Simulation summary

Calculations on C1 Hf1 N1 Nb1 (R3m) (+1.5% biaxial strain in the (0001) plane) with DFT-PBEsol yield a density of states within about 0.4 eV of the Fermi level of 0.328 states/eV per atom.

Calculations on a (10-10) film of Ga1 Ti2 (~8 Å thick, outermost Ga replaced by Tl) with DFT-r2SCAN yield a density of states within about 0.2 eV of the Fermi level of 1.076 states/eV per atom.

With DFT (LDA), we obtain for the (110) surface of W (Im-3m) (8.9 Å film) a density of states within about 0.2 eV of the Fermi level of 0.755 states/eV per atom.

With DFT-r2SCAN, we obtain for Ba1 Te4 Th1 (C2/m) a shortest distance between two atoms of 2.780 Å.

Calculations on VNbO5 (P2/m) with DFT-PBEsol yield a formation energy of -2.42 eV/atom.

With r2SCAN+D3(BJ), we obtain for Al2 B2 N1 P3 (Fmm2) an electron effective mass of 0.36 m_e.

Calculations on a neutral Zr vacancy in ZrTi2N3 (P-3m1) (24-atom cell) with WC yield a density of states within about 0.4 eV of the Fermi level of 0.363 states/eV per atom.

With revTPSS, we obtain for the V_Ge (q = 0) defect (site 7 of 7) in C1 Ge7 (P3m1) (C-rich environment, 32 atoms per supercell) (remark: doubtful: it includes the strain energy of another functional's geometry) a formation energy of 1.71 eV.

Calculations on a Co1 Fe1(100) slab (Cmmm) (8.3 Å thin film) with DFT-PBEsol yield a mean distance to the nearest neighbour of 2.361 Å, a distance between the film's outermost nuclei of 6.914 Å and a shortest distance between two atoms of 2.335 Å.

Calculations on the P_Se defect (site 1 of 4) in Mo1 Nb1 Se8 W2 (Imm2) (6.25% P doping) with optB88-vdW (remark: doubtful) yield a density of states within about 0.4 eV of the Fermi level of 0.399 states/eV per atom.

Experimentally, YTaO4 (P2/c) has an optical gap of 5.1 eV (at an unstated temperature, from absorption and luminescence, on a powder). Calculations on M'-YTaO4 (P2/c) with DFT-HSE06 yield a theoretical band gap of 5.60 eV.

Calculations on the V_In (q = 0) defect (3-fold site) in As1 In2 N1 (R3m) (supercell of 52 atoms) with DFT-r2SCAN yield a density of states within about 0.4 eV of the Fermi level of 0.175 states/eV per atom.

Calculations on the P_S defect in pyrite FeS2 (12.5% P doping) with SCAN yield a net spin moment of the cell of 1 μB and a largest spin moment on one atom of 0.319 μB.

With DFT-PBE, we obtain for the (11-20) surface of In2PSb (P3m1) (6.6 Å film) (remark: doubtful: it includes the strain energy of another functional's geometry) a surface energy of 0.37 J/m2.

Calculations on a sheet of rhombohedral Bi2Te3 (layer count 1) with DFT (LDA) yield an electron effective mass of 0.09 m_e.

Calculations on the (11-20) surface of NaBiS2 (R-3m) (4.0 Å film) with DFT-PBEsol yield a mean distance to the nearest neighbour of 2.570 Å, a distance between the film's outermost nuclei of 1.674 Å and a shortest distance between two atoms of 2.517 Å.